First-principles data

Ta2Co (I4/mcm, no. 140) / HSEsol / volume: 14.9 Å^3/atom [experimental value: volume 15.49 Å³/atom (diffraction)]
Mg3Pd2Au4Zn3 (Imm2) / r2SCAN / volume: 15.8 Å^3/atom
Ni6InPdSn3Sb (Pmm2) / vdW-DF2 / volume: 18.9 Å^3/atom
RhAu8 (I4/mmm, no. 139) / PBEsol / volume: 16.9 Å^3/atom
MgY2S3 (P-3m1, no. 164) / PBEsol / volume: 19.5 Å^3/atom
MgMnGe (P4/nmm, no. 129) / MACE-MPA-0 (machine-learned potential) / volume: 16.7 Å^3/atom [experimental value: volume 17.21 Å³/atom (diffraction)]
Y4Co2Ni6SiGe7 (I-42m, no. 121) / r2SCAN / volume: 15.6 Å^3/atom
MgIn3Sn2 (Cmmm) / PBEsol / volume: 25.0 Å^3/atom